HgZn3Se2Te2 in R3m, In substituting for Zn (site 2 of 3), 1 in 12
functional: r²SCAN+rVV10
remark: doubtful: it includes the strain energy of another functional's geometry
substitution energy E_sub: 0.93 eV

SrNiGeN in P4/nmm, (100) surface, 3.8 Å film
functional: HSE06
remark: doubtful
density of states within about 0.2 eV of the Fermi energy: 0.157 states/eV per atom

yttrium aluminum oxide (Y4Al4O11) in Pm, No. 6, Zr atom occupying an Y lattice site (site 1 of 4), on 1 of 8 sublattice sites
functional: r2SCAN
total spin magnetic moment of the cell: 1 μ_B
maximum local spin moment: 0.526 μ_B

palladium nickel selenide (Pd3NiSe4) in P4_2/m, No. 84, neutral native Ni interstitial, 32-atom host supercell
functional: r²SCAN+rVV10
remark: doubtful: the average over energy may be far from the value at the Fermi level itself, and can even change the other way
density of states within about 0.4 eV of the Fermi energy: 0.344 states/eV per atom

Ti4Mo2NiRh in P4/mmm
functional: r2SCAN
mass density: 7.681 g/cc
nearest-neighbor distance averaged over all atoms: 2.674 Å
average bond length from Ni to its 8 closest atoms: 2.673 Å
average bond length from Rh to its 8 closest atoms: 2.676 Å

Ge2Si13As in P1, No. 1, dopants on nearby sites
functional: PBEsol
computed energy of the lowest unoccupied state relative to the highest occupied state: 0.000 eV

V2MoAu intermetallic in P4/mmm, No. 123, Zn atom occupying an Au lattice site, on 1 of 8 sublattice sites
functional: MACE-MPA-0 (machine-learned potential)
substitution energy E_sub: 0.03 eV

TaRh intermetallic in P2/m, No. 10, (001) face, 18.1-Å-thick slab
functional: r2SCAN
density of states within about 0.2 eV of the Fermi energy: 0.866 states/eV per atom

Ti3Cr2C2N3 in R-3m, No. 166
functional: r2SCAN
density of states within about 0.4 eV of the Fermi energy: 0.242 states/eV per atom
electron spin polarization in an energy window around EF: -12.42 %
maximum local spin moment: 2.346 μ_B

HfTi3Zn8 intermetallic in P3m1, No. 156, neutral missing Zn atom (site 3 of 4), 36-atom host supercell
functional: r2SCAN
density of states within about 0.4 eV of the Fermi energy: 0.462 states/eV per atom
electron spin polarization in an energy window around EF: -1.86 %
total spin magnetic moment of the cell: 16.55 μ_B
maximum local spin moment: 1.478 μ_B

La2Cu2Ga in Immm, (100) surface, 4.3 Å film
functional: HSE06
remark: doubtful: it includes the strain energy of another functional's geometry
surface energy per unit area: 1.00 J/m²

fluorite-type PtSn2, (311) face, 3.9-Å-thick slab
functional: r2SCAN
surface energy per unit area: 0.88 J/m²

cubic barium zirconate in Pm-3m, No. 221, Mg atom occupying a Ba lattice site, on 1 of 8 sublattice sites
functional: HSE06
computed largest energy gap near the Fermi level: 5.010 eV
computed energy of the lowest unoccupied state relative to the highest occupied state: 5.010 eV
experiment: undoped BaZrO3 (cubic perovskite, Pm-3m): band gap 4.74 eV (UV-visible transmittance)

Cd5ZnS5Te in P3m1, No. 156, Ag atom occupying a Cd lattice site (site 3 of 5), on 1 of 20 sublattice sites
functional: r2SCAN
lattice parameter a: 4.150 Å
c-axis lattice parameter: 20.73 Å
mean dopant-site bond length (CN = 4): 2.529 Å
relative change in volume per atom: -0.417 %

ScZr2In3 intermetallic in Cmmm, No. 65
functional: rev-vdW-DF2
density of states within about 0.4 eV of the Fermi energy: 0.826 states/eV per atom

NaAcPo2 in R-3m, No. 166
functional: PET-MAD-S 1.6 (machine-learned potential)
remark: without LO-TO splitting
ω_max(Γ): 116 cm-1

In2O3 in R-3, (11-20) surface, 5.5 Å film
functional: PBEsol
E_vac − E_VBM: 6.60 eV
experiment: In2O3 (Ia-3): ionisation energy 8.15 eV

Ca3Au8Sn3 intermetallic in P-1, No. 2, neutral missing Ca atom (next to 11 Au and 5 Sn), 28-atom host supercell
functional: optPBE-vdW
density of states within about 0.4 eV of the Fermi energy: 0.394 states/eV per atom

yttrium scandium telluride (YSc2Te4) in C2/m, No. 12, (001) face, 6.4-Å-thick slab
functional: LDA
vacuum work function: 5.06 eV

molybdenum cobalt phosphide (MoCoP) in Pnma, No. 62, neutral missing Mo atom, relative to the pure elements, supercell of 24 atoms
functional: PBEsol
defect formation enthalpy ΔHf: 1.25 eV

CdZn4Te5 in Cm
functional: PBEsol
formation energy: -0.39 eV per atom

La3Ga4 intermetallic in Immm, No. 71
functional: PBEsol
cell volume per atom: 25.2 Å3/atom

HfPtZn intermetallic in P-62m, No. 189, vanadium atom occupying a Hf lattice site, x_V = 16.7%
functional: optB86b-vdW
density of states within about 0.4 eV of the Fermi energy: 0.680 states/eV per atom
total spin magnetic moment of the cell: 0.000 μ_B
maximum local spin moment: 0.000 μ_B

scandium silicide (Sc4Si3) in I-43d, No. 220, Ge atom occupying a Si lattice site, on 1 of 12 sublattice sites
functional: rev-vdW-DF2
density of states within about 0.4 eV of the Fermi energy: 0.530 states/eV per atom